Calculated properties

Formula & Symmetry & System & Method & Result & experimental value \\
\hline
AgCuTi$_{4}$ & No. 123 & same cell size and shape as Ti$_{4}$AuAg & DFT-r2SCAN & resistivity times mean free path, ρλ (along c) 25.00 10⁻¹⁶ Ω m² & - \\
SiP & P-3m1 & - & r2SCAN+rVV10 & volume 20.7 Å³ per atom & SiP (Cmc21): volume = 20.64 Å³/atom (293 K, diffraction) \\